Simulation summary

## Mg₂Fe₃Ga [R3̄m]
optB88-vdW+SOC results
electronic density of states near the Fermi level (within about 0.2 eV): 0.950 states/eV per atom
maximum local spin moment: 2.124 Bohr magnetons
maximum on-site orbital magnetic moment (absolute value): 0.053 Bohr magnetons

## Au₄Sn [I4/m]
r2SCAN+SOC results
electronic density of states near the Fermi level (within about 0.2 eV): 0.279 states/eV per atom

## MAX-phase Ti₂AlN, (112̄0) in-plane biaxial strain of +1.5%, no out-of-plane cell relaxation
PBEsol results
electronic density of states near the Fermi level (within about 0.2 eV): 0.479 states/eV per atom
strain energy per atom: 6.491 meV per atom
average in-plane stress (tensile positive): 5.728 GPa

## Sn₆CO₂ [P3̄1m]
HISS results
atomic volume: 19.9 Å^3/atom

## Ti2VAu [P42/mmc]
HSE06 results
ΔHf: -0.23 eV per atom

## lanthanum nickel borocarbide [I4/mmm]
optB86b-vdW results
electronic density of states near the Fermi level (within about 0.4 eV): 0.352 states/eV per atom

## CoAg₂Cu [P4/mmm]
BEEF-vdW results
ΔHf: 0.30 eV per atom

## B₇N₅P₂ [R3m]
r2SCAN results
unit-cell parameter a: 2.744 Å
length of lattice vector c: 47.88 Å
ρ: 3.312 g/cm^3
average nearest-neighbor distance: 1.608 Å

## Na3VSSe3 [R3m]
PBEsol results
atomic volume: 42.3 Å^3/atom

## rock-salt gallium(II) telluride [Fm3̄m]
PBEsol results
atomic volume: 24.3 Å^3/atom
measured: GaTe (C2/m): volume = 29.94 Å³/atom (diffraction)

## Ca2PbCl6 [P-31m], P-31m order with 67% unlike pairs
HSE06+D3 results
unit-cell parameter a: 7.258 Å
length of lattice vector c: 5.888 Å
ρ: 3.091 g/cm^3
average nearest-neighbor distance: 2.773 Å

## ZrTiO4 [P-421m], +2% uniaxial strain along [001]
RS-DDH results
calculated bandgap: 3.83 eV
measured: unstrained ZrTiO4 (alloy, Pbcn): band gap = 3.65 eV (diffuse reflectance at room temperature)

## RhPt5 [P4/mmm]
PET-OMat-S (machine-learned potential) results
bulk modulus: 239 GPa

## iron(III) antimonate [I4₁md], under biaxial strain of +1.2% in the (001) plane
PBEsol results
remark: doubtful: the result may have an error that comes from the set-up or the analysis
maximum local spin moment: 3.693 Bohr magnetons

## Ga₆S₂OSe₆ [Imm2]
r2SCAN results
electron effective mass m*: 0.21 m0

## Mg2Ni3Si [R-3m]
r2SCAN results
electronic density of states near the Fermi level (within about 0.2 eV): 0.374 states/eV per atom

## Ta₃Co₃Al₂ [R32]
HSE06 results
ΔHf: 0.07 eV per atom

## germyl chloride [Cmc2₁], at 1 GPa
HLE17 results
electron effective mass m*: 0.69 m0

## FeCo4Cu3 [Pmmm], +2% biaxial strain in the (100) plane
PBEsol results
unit-cell parameter a: 3.398 Å
unit-cell parameter b: 3.649 Å
length of lattice vector c: 7.084 Å
ρ: 9.116 g/cm^3
average nearest-neighbor distance: 2.451 Å
minimum first-shell distance around Fe: 2.460 Å

## silver chromium thiophosphate [P2/c]
r2SCAN+rVV10 results
remark: not the ground state
electron effective mass m*: 1.50 m0

## Sc₆GeC [P2/m]
OFR2 results
remark: doubtful: the average over energy may be far from the value at the Fermi level itself, and can even change the other way
electronic density of states near the Fermi level (within about 0.2 eV): 1.226 states/eV per atom

## Au₇Pb [Fm3̄m]
WC results
lowest zone-center optical phonon frequency (negative if imaginary): 49.75 cm-1

## pyrochlore gadolinium stannate, +5.4% shear, axes [110] and [001]
rigid-ion Morse (force field) results
strain energy per atom: 10.55 meV per atom
tangential stress: 4.655 GPa

## YGaSn [P6/mmm], at the lattice parameters of PuGaSn
PBEsol results
average nearest-neighbor distance: 2.927 Å
Y-site bond length averaged over the 14 nearest neighbours: 3.238 Å